{"formula": "ZnGe8N10", "sg": "R-3", "xc": "r2SCAN", "average volume per atom [A^3/atom]": 14.0}
{"formula": "CeSn3O8", "sg": "P2/c", "xc": "r2SCAN", "formation enthalpy [eV/atom]": -2.29}
{"formula": "YHf2N3 (10-11) surface", "sg": "P-3m1", "xc": "r2SCAN", "workfunction [eV]": 2.54}
{"formula": "KNi2O4", "sg": "R-3m", "xc": "r²SCAN+U", "largest local moment [μB]": 1.65, "volume magnetization μ_0M [T]": 0.00, "E(lowest non-FM order) − E(FM) [meV per magnetic atom]": -2.1}
{"formula": "Gd2GeO5", "sg": "P21/c", "measured": "density = 7.07 g/cm³", "xc": "r²SCAN+rVV10", "ρ_calc [g/cm³]": 7.20, "decomposition energy (negative if stable) [meV/atom]": 1, "cohesive energy [eV/atom]": 6.51}
{"formula": "B2O3 (boron oxide)", "sg": "P-6", "measured": "B2O3 (P3121): volume = 9.05 Å³/atom (diffraction)", "xc": "r²SCANh", "average volume per atom [A^3/atom]": 14.2}
{"formula": "TiW4C5", "sg": "R-3m", "xc": "r2SCAN", "shear modulus [GPa]": 263, "Young's modulus E [GPa]": 639}
{"formula": "NaSn2Sb2", "sg": "R3m", "xc": "r²SCAN+rVV10", "shear modulus [GPa]": 11, "Young's modulus E [GPa]": 29}
{"formula": "LiBC", "sg": "P63/mmc", "xc": "r2SCAN", "ρ_calc [g/cm³]": 2.17, "cohesive energy [eV/atom]": 5.58}
{"formula": "Na2CdGeO4", "sg": "I-42m", "xc": "r2SCAN", "ρ_calc [g/cm³]": 4.26, "decomposition energy (negative if stable) [meV/atom]": 34, "cohesive energy [eV/atom]": 4.03}
{"formula": "MgZnAl4As4Te2", "sg": "Pmc21", "xc": "r2SCAN", "average volume per atom [A^3/atom]": 25.4}
{"formula": "Ba2Si5N8", "sg": "Pmn21", "xc": "r2SCAN", "formation enthalpy [eV/atom]": -1.37}